Simulation summary

HfTe5 in Cmcm, -4.5% uniaxial strain along [100]
functional: r2SCAN+D3(BJ)
remark: doubtful
lattice constant b: 14.80 Å
longest distance from Hf to its first shell of neighbours: 2.971 Å
experiment: HfTe5 (Cmcm): a = 3.974, b = 14.492, c = 13.73 Å (diffraction, on the paper's own axes)

AsNS2F6 in No. 12
functional: HSE06+D3
remark: doubtful: two programs disagree under rev-vdW-DF2
lattice constant b: 6.584 Å
shortest distance from As to its first shell of neighbours: 1.738 Å
longest distance from As to its first shell of neighbours: 1.745 Å
experiment: a = 9.554, b = 6.597, c = 5.302 Å (single crystal, 293 K, single-crystal X-ray diffraction, on the paper's own axes)

HFeOSe in No. 6
functional: DFT (r2SCAN)
remark: doubtful: two programs disagree under PBEsol
lattice constant b: 3.113 Å
longest distance from Fe to its first shell of neighbours: 2.034 Å

CO2 in No. 60, P = 1.5 GPa
functional: HSE06+D3
lattice constant b: 6.130 Å
lattice constant c: 5.705 Å
density: 1.800 g/cm³
mean distance to the nearest neighbour: 1.161 Å
shortest distance from O to its first shell of neighbours: 1.161 Å
longest distance from O to its first shell of neighbours: 1.161 Å
experiment: CO2 (solid, Pa-3) at ambient pressure: density = 1.565 g/cm³ (193 K)